First-principles data

Calculations on B2 CoSi with MS-B86bl yield a V/N of 10.6 A^3/atom.
Calculations on Ag$_{2}$AlAsS$_{4}$ [No. 1] (+2.4% biaxial strain in the (001) plane) with PBEsol yield a V/N of 21.3 A^3/atom.
With MACE-MPA-0 (machine-learned potential), we obtain for CdZn$_{4}$Te$_{5}$ (cadmium zinc telluride) [No. 156] a V/N of 31.2 A^3/atom.
Calculations on Rb$_{2}$SnH$_{6}$ (rubidium tin hydride) [No. 164] with r2SCAN+SOC yield a V/N of 16.0 A^3/atom.
With PBEsol, we obtain for MgBi2O4 [C2/m] a V/N of 14.8 A^3/atom.
With r²SCAN, we obtain for Sc3Al2N5 [R-3m] a V/N of 10.1 A^3/atom.
With HSE06, we obtain for LaCo$_{2}$As$_{2}$ (lanthanum cobalt arsenide) [No. 69] (remark: doubtful) a V/N of 18.7 A^3/atom. When LaCo2As2 (I4/mmm) is measured, the volume is 17.21 Å³/atom (298 K, diffraction).
With PBEsol, we obtain for CoP$_{2}$O$_{6}$ [No. 162] (remark: not the ground state) a V/N of 8.6 A^3/atom. In experiments on CoP2O6 (C2/c), the volume is 11.84 Å³/atom (diffraction).
With r²SCAN, we obtain for Ga$_{3}$AlP$_{3}$As [No. 25] a V/N of 20.9 A^3/atom.
Calculations on Ni$_{2}$B (nickel boride) [No. 140] (+2.4% uniaxial strain along [001]) with PET-OMAD-S (machine-learned potential) yield a V/N of 8.6 A^3/atom. Measurements on unstrained Ni2B (I4/mcm) find a volume of 8.82 Å³/atom (diffraction).
Calculations on wurtzite CdS [No. 186] (at 6 GPa) with PBEsol yield a V/N of 22.9 A^3/atom. Measurements on CdS (P63mc) at ambient pressure find a volume of 25.12 Å³/atom (diffraction).
Calculations on KNaLiAsS$_{4}$ [No. 82] with r2SCANh yield a V/N of 23.8 A^3/atom.
Calculations on Pb$_{2}$ZnSe$_{3}$ (lead zinc selenide) [No. 9] with HSE06 yield a V/N of 30.2 A^3/atom.
Calculations on the Ti-Ta-Mo compound Ti$_{2}$Ta$_{5}$Mo [No. 139] with TM yield a V/N of 17.2 A^3/atom.
With PBEsol, we obtain for Mg3CaO4 [Cmmm] a V/N of 10.5 A^3/atom.
With r²SCAN, we obtain for Hf$_{2}$Pt$_{2}$AlSb (hafnium platinum aluminum antimonide) [No. 122] a V/N of 20.5 A^3/atom.
Calculations on KAu [Fm-3m] with LDA yield a V/N of 32.0 A^3/atom.
With MACE-MPA-0+D3(BJ) (machine-learned potential), we obtain for N [No. 71] (remark: doubtful: it relaxed to a cell whose proportions differ from the given one's by over 8%) a V/N of 23.2 A^3/atom.
With PBEsol, we obtain for K$_{3}$Ta$_{2}$BiO$_{9}$ (potassium tantalum bismuth oxide) [No. 164] a V/N of 13.2 A^3/atom.
With r²SCAN, we obtain for Sr$_{2}$AuAs (strontium gold arsenide) [No. 160] a V/N of 33.2 A^3/atom.
Calculations on Sr3Ca5N4F4 [Cm] with LDA yield a V/N of 15.8 A^3/atom.
With PET-OMat-S (machine-learned potential), we obtain for Mg$_{2}$CdZn$_{2}$O$_{5}$ (magnesium cadmium zinc oxide) [No. 44] a V/N of 13.2 A^3/atom.
Calculations on In$_{3}$Ga$_{2}$AlAs$_{6}$ (indium gallium aluminum arsenide) [No. 115] with PBEsol yield a V/N of 25.3 A^3/atom.
With HSE12s, we obtain for wolframite-type NiMoO4 [P2/c] (-1% biaxial strain in the (010) plane) (remark: not the ground state) a V/N of 10.4 A^3/atom.